Simulation summary

We ran GGA-PBEsol on C40 TaSi2 and found that its mean atomic volume is 14.3 A^3/atom. Experimentally, it has a volume of 14.47 Å³/atom (diffraction). When BiPSe4 (Cmcm) is calculated with r²SCAN, the mean atomic volume is 31.2 A^3/atom.